Sc(IO3)3 (R-3): calculated and measured properties

Volume: lab: 14.67 Å³/atom (diffraction) | calculated: r²SCAN+rVV10 14.6 Å³/atom